| Compound | Symmetry | Case | Theory | Remark | Result | experiment |
|---|---|---|---|---|---|---|
| FePdPtTe₆ | P312 | - | BLYP | - | density of states within about 0.2 eV of the Fermi level 0.618 states/eV per atom; spin polarisation near the Fermi level -34.30 %; largest spin moment on one atom 0.689 μB | - |
| Au5Al | P4/mmm | - | GGA-PBEsol | - | density of states within about 0.2 eV of the Fermi level 0.273 states/eV per atom | - |
| MoRhW₂ | R-3m | fixed W₂MoCo cell | r2SCAN meta-GGA | - | density of states within about 0.2 eV of the Fermi level 1.028 states/eV per atom; mean Fermi velocity 4.192 10⁵ m/s | - |
| Al₂CGa | P6₃/mmc | - | r2SCAN meta-GGA | - | density of states within about 0.2 eV of the Fermi level 0.175 states/eV per atom; shear modulus (Hill average) 57.08 GPa; Young's modulus (Hill average) 147.0 GPa; elastic constant C11 270.8 GPa; elastic constant C12 74.99 GPa; elastic constant C13 25.07 GPa | - |
| P₄Tb₃Zr | Cmmm | - | GGA-PBEsol | - | density of states within about 0.2 eV of the Fermi level 3.075 states/eV per atom; spin polarisation near the Fermi level -93.86 %; largest spin moment on one atom 5.919 μB | - |
| In₃SiY₃ | Imm2 | fixed La₃In₃Si cell | r2SCAN meta-GGA | doubtful: the average over energy may be far from the value at the Fermi level itself, and can even change the other way | density of states within about 0.2 eV of the Fermi level 0.639 states/eV per atom | - |
| MnPd8 | I4/mmm | - | GGA-PBEsol | - | density of states within about 0.2 eV of the Fermi level 1.408 states/eV per atom; spin polarisation near the Fermi level 14.69 %; largest spin moment on one atom 3.884 μB | - |
| Mg2CoSn | P63/mmc | - | PBEsol+SOC | - | density of states within about 0.2 eV of the Fermi level 0.573 states/eV per atom | - |
| AlCu₈ | I4/mmm | - | rMS-RPBEl | - | density of states within about 0.2 eV of the Fermi level 0.325 states/eV per atom | - |
| Ag₃In | I4/mmm | [001] axis strained uniaxially by +1.6% | mBEEF | - | density of states within about 0.2 eV of the Fermi level 0.290 states/eV per atom; mean Fermi velocity 12.76 10⁵ m/s; energy relative to the unstrained cell 0.622 meV/atom; uniaxial stress, positive in tension 0.510 GPa | - |
| ZrPdAuIn | F-43m | +2% biaxial strain in the (111) plane | vdW-DF-C09 | - | density of states within about 0.2 eV of the Fermi level 0.456 states/eV per atom; mean Fermi velocity 5.655 10⁵ m/s | - |
| MoS₂Se₂Sn | Pm | - | r2SCAN+rVV10 | - | density of states within about 0.2 eV of the Fermi level 0.293 states/eV per atom | - |
| MgO₄ | P2/m | - | r2SCAN meta-GGA | doubtful: a missing or small moment may come from starting with too little spin, or none | density of states within about 0.2 eV of the Fermi level 0.420 states/eV per atom | - |
| ordered MnGe₀.₅Sn₀.₅ | P4/mmm | fixed Mn₂GeAl cell | GGA-PBEsol | - | density of states within about 0.2 eV of the Fermi level 0.882 states/eV per atom; mean Fermi velocity 2.906 10⁵ m/s; spin polarisation near the Fermi level -52.01 %; largest spin moment on one atom 0.745 μB; magnetocrystalline anisotropy (positive for an easy axis) 0.004 meV/atom; magnetocrystalline anisotropy per volume (positive for an easy axis) 0.052 MJ/m³ | - |
| Cu6Ge | R-3m | at 4 GPa | GGA-PBEsol | - | density of states within about 0.2 eV of the Fermi level 0.284 states/eV per atom | - |
| C₅Si₂TiV₂ | P3m1 | +1% equibiaxial strain in (0001), other strain components zero | r2SCAN meta-GGA | doubtful: the average over energy may be far from the value at the Fermi level itself, and can even change the other way | density of states within about 0.2 eV of the Fermi level 0.417 states/eV per atom | - |
| Ag₃La₂Pt₃ | Amm2 | +3.6% equibiaxial strain in (001), other strain components zero | GGA-PBEsol | - | density of states within about 0.2 eV of the Fermi level 0.508 states/eV per atom; energy relative to the unstrained cell 37.27 meV/atom; mean in-plane stress, positive in tension 7.347 GPa | - |
| CoGe₂Ni₃ | P4mm | +2.4% equibiaxial strain in (001), other strain components zero | GGA-PBEsol | - | density of states within about 0.2 eV of the Fermi level 0.748 states/eV per atom; energy relative to the unstrained cell 16.03 meV/atom; mean in-plane stress, positive in tension 8.576 GPa | - |
| AgAu | I4₁/amd | input cell in Fddd, No. 70 | r2SCAN meta-GGA | - | density of states within about 0.2 eV of the Fermi level 0.249 states/eV per atom; mean Fermi velocity 12.60 10⁵ m/s; shear modulus (Hill average) 28.96 GPa; Young's modulus (Hill average) 80.78 GPa; elastic constant C11 151.7 GPa; elastic constant C12 111.9 GPa | - |
| Co₄Ga₃Pb | R-3m | - | MVS | - | density of states within about 0.2 eV of the Fermi level 0.663 states/eV per atom | - |
| CuPbS3 | P21/m | - | MS0 | doubtful: the cell's symmetry or starting geometry may have kept it from a lower structure | density of states within about 0.2 eV of the Fermi level 0.423 states/eV per atom | - |
| FeGe2 | I4/mcm | +3% uniaxial strain along [100], other dimensions held | r2SCAN meta-GGA | doubtful: the average over energy may be far from the value at the Fermi level itself, and can even change the other way | density of states within about 0.2 eV of the Fermi level 0.380 states/eV per atom | - |
| Ir3RhAl4 | P2/m | - | LDA (VWN) | - | density of states within about 0.2 eV of the Fermi level 0.510 states/eV per atom | - |
| Mn₃V₅ | P4/mmm | - | r2SCAN meta-GGA | - | density of states within about 0.2 eV of the Fermi level 0.385 states/eV per atom | - |
| Ni2In | C2/m | on the lattice of Cu2In | GGA-PBEsol | - | density of states within about 0.2 eV of the Fermi level 1.061 states/eV per atom | - |
| Fe₂Ge₂Mg₂N | C2/m | +1.5% equibiaxial strain in (010), other strain components zero | GGA-PBEsol | - | density of states within about 0.2 eV of the Fermi level 0.501 states/eV per atom | - |
| AlCu₄Li | C2/m | - | r2SCAN meta-GGA | - | density of states within about 0.2 eV of the Fermi level 0.279 states/eV per atom | - |
| Ta2Se3 | P21/m | - | TPSS | - | density of states within about 0.2 eV of the Fermi level 0.428 states/eV per atom | - |
| triiron nitride | P-6m2 | - | HSE06 hybrid DFT | - | density of states within about 0.2 eV of the Fermi level 0.329 states/eV per atom; spin polarisation near the Fermi level -66.37 %; largest spin moment on one atom 3.051 μB | Fe3N (P6322): ordered moment 2.2 μB (powder, for Fe, 4.2 K, time-of-flight neutron diffraction) |
| uranium diarsenide | P4/nmm | - | PBEsol+SOC | - | density of states within about 0.2 eV of the Fermi level 1.723 states/eV per atom; largest spin moment on one atom 1.033 μB; largest orbital moment on one atom, in size 1.640 μB | ordered moment 1.6 μB (for U, 4.2 K) |
| Ca3PdGa3Ge2 | P-62m | +3% biaxial strain in the (0001) plane | GGA-PBEsol | - | density of states within about 0.2 eV of the Fermi level 0.294 states/eV per atom; energy relative to the unstrained cell 12.32 meV/atom; mean in-plane stress, positive in tension 3.340 GPa | - |
| Co₂Nb₃NiSi₃ | P3m1 | - | optB88-vdW | - | density of states within about 0.2 eV of the Fermi level 0.432 states/eV per atom | - |